1. CrBr3, sheet: PBE largest spin moment on one atom 2.776 μB
2. FeNiO2 (C2/m), +1% uniaxial strain along [010]: SCAN largest spin moment on one atom 3.495 μB
3. MgMnS2 (C2/m), +2.25% shear strain between [001] and [010]: LDA largest spin moment on one atom 4.542 μB
4. Li2Fe12P7 (P-6, #174): PBE largest spin moment on one atom 1.280 μB
5. Ca2CrAs2O9 (P21/m, #11): r2SCAN largest spin moment on one atom 2.170 μB
6. LiFeSnO4 (I-4m2): PBE+U largest spin moment on one atom 4.094 μB
7. NiTe (P63/mmc), on the lattice of TiTe: PBEsol largest spin moment on one atom 0.000 μB
8. B2 CoFe (Pm-3m, #221): PBE largest spin moment on one atom 2.769 μB, energy relative to the CuPt type structure -120.3 meV/atom [expt.: ordered moment = 3.05 μB (ordered CsCl type, for Fe, approximate)]
9. VSSe, 2D sheet, ε_biax = -0.5% in plane: PW91 largest spin moment on one atom 0.887 μB
10. Ba2LuRuO6 (Fm-3m, #225): PBE (remark: not the ground state) largest spin moment on one atom 1.928 μB [expt.: ordered moment = 2.43 μB (powder, for Ru, 5 K, elastic neutron scattering)]
11. Ba2HfMnO6 (P4/mmm, #123): r2SCAN largest spin moment on one atom 3.120 μB
12. Li2Ni3C2 (Pbam, #55): PBE largest spin moment on one atom 0.000 μB
13. CsVRe2O8 (P-3m1): r2SCAN largest spin moment on one atom 2.300 μB
14. spinel Sc2MnS4: HSE06 largest spin moment on one atom 4.460 μB [expt.: ordered moment = 5.27 μB (cubic spinel, single crystal, for Mn, 1.38 K, single-crystal neutron diffraction refinement)]
15. LaMn2NbO6 (Pc, #7): PBE+U largest spin moment on one atom 4.630 μB
16. Pb2FeNbO6 (Pmm2, #25): r2SCAN largest spin moment on one atom 4.061 μB [expt.: PbFe0.5Nb0.5O3 (alloy, rhombohedral perovskite, R3): ordered moment = 0.8 μB (polycrystal, for Fe, 77 K, neutron diffraction)]
17. nickel orthotellurate (R3, #146): r2SCAN (remark: not the ground state) largest spin moment on one atom 1.653 μB [expt.: ordered moment = 1.93 μB (for Ni, 1.5 K, neutron powder diffraction)]
18. iron phosphorus trisulfide (C2/m, #12), (001)-plane biaxial strain: -1.2%: LDA (remark: not the ground state) largest spin moment on one atom 0.000 μB, mean in-plane stress, positive in tension -2.447 GPa [expt.: unstrained FePS3 (monoclinic layered, C2/m): ordered moment = 4.52 μB (single crystal, for Fe, 2 K, single-crystal neutron diffraction)]
19. lithium cobalt phosphate (Pnma, #62): r2SCAN largest spin moment on one atom 2.710 μB [expt.: ordered moment = 3.35 μB (olivine, for Co)]
20. SrCa4Co5 (P21/m): PBE largest spin moment on one atom 1.200 μB
21. Co2Pt6Zn4Si3 (Cmcm): PBE largest spin moment on one atom 1.490 μB
22. Sr2LaRuO6 (R-3, #148): LDA (VWN) largest spin moment on one atom 1.751 μB
23. La2RuAlO6 (P4/mmm, #123), at p = 2.5 GPa: PBEsol (remark: doubtful) largest spin moment on one atom 0.142 μB
24. KVSb4 (Pnma, #62): PBE largest spin moment on one atom 1.500 μB
25. MnVP2O8 (P21/m, #11): PBE+U largest spin moment on one atom 4.620 μB
26. ZrCr6Ga6 (Immm): PBE largest spin moment on one atom 0.030 μB
27. MgCoO2 (Pmn21, #31): PBE largest spin moment on one atom 2.584 μB
28. MgMn3S4 (P-4m2, #115): r2SCAN largest spin moment on one atom 4.081 μB
29. holmium oxytelluride (P-3m1, #164), lattice parameters set to Ho2O2Se values: PBEsol largest spin moment on one atom 3.755 μB
30. Co3Al2GeO8 (Imm2, #44): HSE06 largest spin moment on one atom 2.507 μB
31. SrEuMg4Sb4 (P2/m, #10): LDA (VWN) largest spin moment on one atom 6.821 μB
32. BaLa2MnO5 (I4/mcm): r2SCAN largest spin moment on one atom 4.300 μB